Computed values

We ran r2SCAN meta-GGA on the strontium silver antimonide SrAg6Sb2 in P4/mmm and found that its computed band-gap energy is 0.00 eV.
When NASICON-type NaSn2(PO4)3 in R-3 is calculated with HSE06 hybrid DFT, the computed band-gap energy is 5.77 eV.
We ran r2SCAN meta-GGA on the lithium yttrium uranium sulfide Li4Y3US8 in R-3m and found that its computed band-gap energy is 0.00 eV.
We ran r2SCAN+rVV10 on SrScInBr6 in P-31c and found that its computed band-gap energy is 2.22 eV.
When intermetallic Y5Zr4Co4 in I4/m is calculated with r2SCAN meta-GGA, the computed band-gap energy is 0.00 eV.
When the thallium cobalt chloride Tl3CoCl5 in I4/mcm is calculated with HSE06 hybrid DFT, the computed band-gap energy is 3.56 eV.
We ran HSE06 hybrid DFT on BaIn2O4 in Pnma and found that its computed band-gap energy is 3.36 eV. In experiments on BaIn2O4 (monoclinic, P21/c), the band gap is 2.8 eV (powder, diffuse reflectance).
We ran HSE06 hybrid DFT on stannic pyrophosphate in P-1 and found that its computed band-gap energy is 6.27 eV.
When the thallium nickel palladium selenide Tl2NiPd3Se6 in P-3m1 is calculated with HSE06 hybrid DFT, the computed band-gap energy is 0.53 eV.
When intermetallic HfZr5Co6 in Immm is calculated with r2SCAN meta-GGA, the computed band-gap energy is 0.00 eV.
When the francium lithium iodide FrLi2I3 in P-4m2 is calculated with HSE06 hybrid DFT, the computed band-gap energy is 4.89 eV.
We ran HSE06 hybrid DFT on RbTl2AlF6 in R-3m and found that its computed band-gap energy is 5.80 eV.
We ran HSE06 hybrid DFT on C14H14Cl2N2O4Zn in C2/c and found that its computed band-gap energy is 4.07 eV.
We ran HSE06 hybrid DFT on intermetallic BaCo2Sn2 in C2/c and found that its computed band-gap energy is 0.00 eV.
When Tb4Si2O7S3 in I4_1/amd is calculated with HSE06 hybrid DFT (remark: 4f levels left out), the computed band-gap energy is 3.61 eV.
When C18H18SiSn in P-1 is calculated with r2SCAN+rVV10, the computed band-gap energy is 4.25 eV.
When Na2HfSi2O7 in P-1 is calculated with r2SCAN meta-GGA, the computed band-gap energy is 5.40 eV.
We ran r2SCAN meta-GGA on intermetallic MnRhPd2 in P4/mmm and found that its computed band-gap energy is 0.00 eV.
When the rubidium protactinium telluride RbPaTe2 in R-3m is calculated with HSE06 hybrid DFT, the computed band-gap energy is 0.00 eV.
We ran r2SCAN+U on the calcium manganese tungsten oxide Ca2MnWO6 in R3 and found that its computed band-gap energy is 2.46 eV.
When C12H12O7 in P-1 is calculated with HSE06 hybrid DFT, the computed band-gap energy is 4.13 eV.
We ran HSE06 hybrid DFT on the strontium bismuth phosphide Sr3BiP in P2_1/c and found that its computed band-gap energy is 0.94 eV.
When InNbTeO5(TeO3) in Pca2_1 is calculated with HSE06 hybrid DFT, the computed band-gap energy is 3.97 eV.
We ran HSE06 hybrid DFT on the potassium bismuth indium oxide K4BiIn3O8 in R-3m and found that its computed band-gap energy is 2.64 eV.